When GaAlPSb (space group P3m1, trigonal) is calculated with SevenNet-0 (machine-learned potential) (remark: without LO-TO splitting), the top zone-centre optical mode is 354 cm⁻¹.
When ScInGa2O6 (space group P3m1, trigonal) (P = 6 GPa) is calculated with PBEsol (remark: without LO-TO splitting), the top zone-centre optical mode is 743 cm⁻¹.
In the lab, SrTiO3 (Pm-3m) shows a highest zone-centre phonon of 546 cm⁻¹ (cubic perovskite, earlier experimental reports). When cubic strontium titanate is calculated with r2SCAN+rVV10 (remark: without LO-TO splitting), the top zone-centre optical mode is 543 cm⁻¹.
When MgTaOs2C4 (space group P4mm, tetragonal) is calculated with PET-OMAD-S (machine-learned potential) (remark: without LO-TO splitting), the top zone-centre optical mode is 1213 cm⁻¹.
When CaF2-type cobalt disilicide (ε_biax = -2% in the (001) plane) is calculated with vdW-DF (remark: without LO-TO splitting), the top zone-centre optical mode is 319 cm⁻¹.
We ran PET-OMat-S (machine-learned potential) on HfZrTi2Cr8 (space group P3m1, trigonal) (remark: without LO-TO splitting) and found that its top zone-centre optical mode is 362 cm⁻¹.
When Cr2CN (space group P4/mmm, tetragonal) is calculated with PBE (remark: not the ground state; without LO-TO splitting), the top zone-centre optical mode is 556 cm⁻¹.
When ThPt2Si2 (space group I4/mmm, tetragonal) (ε_biax = -2.4% in the (100) plane) is calculated with r2SCAN (remark: without LO-TO splitting), the top zone-centre optical mode is 449 cm⁻¹.
When In2AlSb2As (space group P3m1, trigonal) ((0001) biaxial strain, ε_∥ = +2.4%, ε_⊥ = 0) is calculated with r2SCAN (remark: without LO-TO splitting), the top zone-centre optical mode is 336 cm⁻¹.
When Pd2InSb (space group Pmma, orthorhombic) is calculated with PET-OMat-S (machine-learned potential) (remark: without LO-TO splitting), the top zone-centre optical mode is 158 cm⁻¹.
We ran PBE+D3 on hcp strontium (remark: without LO-TO splitting) and found that its top zone-centre optical mode is 89 cm⁻¹.
We ran PET-OMAD-S (machine-learned potential) on Hg3Sn (space group C2/m, monoclinic) (remark: without LO-TO splitting) and found that its top zone-centre optical mode is 128 cm⁻¹.